| Formula | Symmetry | System | Method | Remark | Result | experiment |
|---|---|---|---|---|---|---|
| Hf2ZrTiN4 | P2/m, No. 10 | -1% biaxial strain in the (001) plane | PET-OMAD-S (machine-learned potential) | - | average volume per atom 10.9 Å³/atom | - |
| SnNbGe2 | Pmm2 | - | DFT-PBEsol | - | mass density 6.188 g/cc; ⟨d_NN⟩ 2.623 angstrom; unit-cell parameter a 2.871 angstrom; cell length b 4.681 angstrom; lattice parameter c 7.127 angstrom; ⟨d⟩ from the Nb site to its 4 NNs 2.704 angstrom | - |
| lead metastannate (PbSnO3) | Pnma, No. 62 | on the lattice of PbZrO3 | DFT-PBEsol | - | ⟨d_NN⟩ 2.186 angstrom; ⟨d⟩ from the Sn site to its 6 NNs 2.098 angstrom | - |
| Ba3Zr2SnO9 | P4/mmm | - | vdW-DF2 | - | electron effective mass 0.40 m0 | - |
| Ge2S3Se | - | sheet | rSCAN | doubtful | E_vac − E_CBM 5.70 eV | - |
| NaCl-type thulium arsenide | - | - | DFT-PBEsol | - | mass density 8.695 g/cc; ⟨d_NN⟩ 2.856 angstrom; unit-cell parameter a 5.711 angstrom; ⟨d⟩ from the As site to its 6 NNs 2.856 angstrom | a = 5.719 Å (NaCl structure) |
| layered hexagonal aluminum nitride | P6_3/mmc, No. 194 | +0.75% biaxial strain in the (10-10) plane | DFT-r2SCAN | - | strain energy per atom 1.149 meV/atom; average in-plane normal stress (+ tensile, − compressive) 2.497 GPa | - |
| CoNi3Si4 | R3, No. 146 | -1.5% biaxial strain in the (0001) plane | DFT-PBE | - | unit-cell parameter a 6.265 angstrom; lattice parameter c 7.838 angstrom; mass density 6.495 g/cc; ⟨d_NN⟩ 2.341 angstrom; shortest Ni–neighbor distance in the first coordination shell 2.340 angstrom; maximum first-shell bond length around nickel 2.794 angstrom | - |
| In2AlP3 | P3m1, No. 156 | - | GFN1-xTB (tight binding) | - | average volume per atom 24.6 Å³/atom | - |
| W2Se3S | - | free-standing 2D crystal, +2% uniaxial strain along a shortest lattice vector | HSE06@PBE | - | theoretical minimum direct energy gap 1.973 eV | - |
| ReMoS2Se2 | - | sheet | DFT-PBE | - | DOS within ~0.2 eV of E_F 0.513 states/eV per atom | - |
| In4GaP5 | Cm, No. 8 | - | DFT (LDA) | - | directionally averaged hole effective mass (harmonic mean) 0.136 m0 | - |
| MnFe2Pt2Ni7 | Pmmm, No. 47 | - | DFT-PBE | - | maximum first-shell bond length around nickel 2.651 angstrom | - |
| BST50 (BaSrTi2O6) | P4/mmm, No. 123 | - | r2SCANh | doubtful: the cells may differ in a second way, such as a distortion that only some of them made, so their differences needn't come from the stated change | theoretical VBM–CBM gap 2.97 eV | Ba0.5Sr0.5TiO3 (alloy, Pm-3m): optical gap 3.05 eV (film, spin-coated at 5500 rpm on Si(100), annealed 850 C, reflectance Tauc plot) |
| lead zirconate (PbZrO3) | Amm2, No. 38 | - | DFT-PBE | - | average volume per atom 15.0 Å³/atom | volume 14.36 Å³/atom (diffraction) |
| CdSnSi2O6 | C2/c, No. 15 | +2.4% biaxial strain in the (001) plane | TPSS | - | electron effective mass 1.65 m0 | - |